Q: What does DFT-PBEsol give for MnSiSb2 (space group P3m1)?
A: The magnetic moment is 0.84 Bohr magnetons per atom.

As measured, SrRuO3 (Pnma) has a net moment of 0.324 μB/atom (roughly, extrapolated to 0 K, by SQUID magnetometry, on a single crystal).
Task: estimate the DFT-PBE result for GdFeO3-type SRO (+1.5% shear strain between [010] and [001]).
Answer: magnetic moment 0.39 Bohr magnetons per atom

Q: What does DFT-PBE give for K2NiF4-type distrontium ruthenate?
A: The magnetic moment is 0.04 Bohr magnetons per atom.

In the lab, unstrained Fe2O3 (α (hematite), R-3c) shows a saturation moment per atom of 0.002 μB (in a saturating field, along perpendicular to [111], weak ferromagnetic moment of canted antiferromagnet).
Task: estimate the LDA+U result for α-Fe2O3 (space group R-3c) (+4.5% biaxial strain in the (0001) plane).
Answer: magnetic moment 0.00 Bohr magnetons per atom